DFT results

- TmVO4 in I41/a: HSE06 hybrid DFT net moment 0.33 μB per atom
- Al4Ga2AsSb5 in P3m1, neutral Al vacancy (VAl) (site 2 of 4), 36-site supercell: HSE06 hybrid DFT (remark: doubtful: a hybrid seldom loses a moment, so this one has probably kept a false state from its start) calculated gap between filled and empty levels 0.000 eV, net spin moment of the cell 0.000 μB, largest spin moment on one atom 0.000 μB
- NbMo2TiC4 in C2/m: r2SCAN meta-GGA lattice constant a 10.26 Å, lattice constant b 3.086 Å, lattice constant c 5.380 Å, density 7.526 g/cm³, mean distance to the nearest neighbour 2.154 Å, β of the conventional cell 99.62 °
- RuCo2Ni2 in C2/m: HSE06 hybrid DFT density of states within about 0.2 eV of the Fermi level 0.452 states/eV per atom, spin polarisation near the Fermi level -33.46 %, largest spin moment on one atom 2.108 μB
- Ir3Mo in P63/mmc, Ni dopant on an Ir site (NiIr), 1 in every 18 substituted: r2SCAN+rVV10 (remark: doubtful: it includes the strain energy of another functional's geometry) substitution energy 0.60 eV
- (101)-oriented tungsten hemiboride surface in I4/mcm, film thickness 7.2 Å: r2SCAN meta-GGA density of states within about 0.2 eV of the Fermi level 0.510 states/eV per atom
- BaMg2As2O8 in R-3: r2SCAN meta-GGA calculated widest gap near the Fermi level 4.577 eV, calculated gap between filled and empty levels 4.577 eV
- AuYCaGe in F-43m: DFT (PBEsol) energy of formation -0.78 eV per atom
- ordered In0.875Ga0.125Se in Cm, 2D form, 2-layer-thick film: rVV10 (remark: doubtful) ionization potential 5.67 eV
- (100)-oriented Ga2Pt2Ba surface in P4/nmm, film thickness 8.9 Å: r2SCAN meta-GGA work function 3.35 eV
- (11-20)-oriented AlCdSbSe surface in R3m, film thickness 19.5 Å: DFT (PBEsol) ionization potential 5.08 eV
- Cu3Co3S8 in R-3m: DFT-LDA density of states within about 0.4 eV of the Fermi level 0.589 states/eV per atom
- BiNa2SbO4 in C2, N dopant on an O site (NO) (3-fold site), 1 in every 16 substituted: SevenNet-0 (machine-learned potential) substitution energy 3.86 eV
- AgCdHgAlTe4 in I-4: HSE06 hybrid DFT elastic Debye temperature 171.4 K
- monoclinic disilver carbonate, Co dopant on a C site (CoC), 1 in every 6 substituted: DFT (PBEsol) (remark: doubtful: the moment doesn't fit the electron count, so bands are partly filled on this k-mesh) calculated widest gap near the Fermi level 0.417 eV, calculated gap between filled and empty levels 0.000 eV [observed: undoped Ag2CO3 (monoclinic, P21/m): band gap = 2.36 eV (powder, UV-vis diffuse reflectance)]
- Al4Ag2MoNb in Pmm2, neutral Mo on the Al site (MoAl) (site 4 of 4), 32-site supercell: DFT (PBEsol) density of states within about 0.4 eV of the Fermi level 0.620 states/eV per atom
- ZnEu in P4/mmm, neutral Eu on the Zn site (EuZn), Zn-rich limit, 32-atom supercell: r2SCAN meta-GGA defect formation energy 1.81 eV
- MnMo2Ti in F-43m, Fe dopant on a Mn site (FeMn), 1 in every 8 substituted: r2SCAN meta-GGA substitution energy 0.11 eV
- VMoGe4 in Cmme: HSE06 hybrid DFT energy of formation -0.15 eV per atom
- α-copper(II) orthovanadate in P-1, P dopant on an O site (P_O) (site 2 of 4), 1 in every 16 substituted: DFT-LDA (remark: doubtful: it includes the strain energy of another functional's geometry) substitution energy 3.43 eV
- Mo5S6Se4 in Cm, neutral S-on-Mo antisite (next to 5 S and 1 Se), 30-atom cell: GFN1-xTB (tight binding) (remark: doubtful: it relaxed to a cell whose proportions differ from the given one's by over 8%) calculated widest gap near the Fermi level 0.344 eV, calculated gap between filled and empty levels 0.344 eV
- RhCuAg7 in Imm2: DFT (PBEsol) calculated band gap 0.00 eV
- BiHgAs, slab model of the (11-20) surface, roughly 8 Å in thickness, outermost Hg sites occupied by In: v2-sregTM density of states within about 0.2 eV of the Fermi level 0.247 states/eV per atom
- Pt4MoHfSi6 in Pm, Ga dopant on a Si site (GaSi) (next to 2 Hf, 2 Mo and 2 Pt), 1 in every 12 substituted: rev-vdW-DF2 (remark: doubtful: it includes the strain energy of another functional's geometry) substitution energy 0.59 eV
- Al5Ag4 in P-1: DFT (PBEsol) density of states within about 0.2 eV of the Fermi level 0.296 states/eV per atom
- ordered MoSe1.6Te0.4, neutral Se vacancy (VSe) (site 7 of 8) in a sheet, 30-site supercell: r2SCAN meta-GGA electron affinity 4.44 eV
- ZnVO3 in Pnma, (001) surface, 10.1 Å film: HSE06 hybrid DFT (remark: doubtful) electron affinity 5.75 eV
- Pb7Se2Te5 in P-1, Sb substituting for Pb (site 1 of 4), 1 in 14: HLE16 (remark: doubtful: the cells may differ in a second way, such as a distortion that only some of them made, so their differences needn't come from the stated change) calculated widest gap near the Fermi level 1.317 eV
- Zr4AsN2S in P-6m2: PET-OMat-S (machine-learned potential) volume 15.5 Å³ per atom
- G-phase Al16Co7Ti6: rMS-RPBEl (remark: doubtful: it includes the strain energy of another functional's geometry) energy of formation -0.50 eV per atom
- Co5Mo3 in Cmmm: r2SCAN meta-GGA density of states within about 0.4 eV of the Fermi level 0.967 states/eV per atom, shear modulus (Hill average) 123.2 GPa, Young's modulus (Hill average) 322.2 GPa, Poisson's ratio (Hill average) 0.307, longitudinal speed of sound in a polycrystal 6.633 km/s, transverse speed of sound in a polycrystal 3.497 km/s
- (100)-oriented BaSbO2Cl surface in Cmcm, film thickness 5.8 Å: sX-LDA calculated band gap 2.85 eV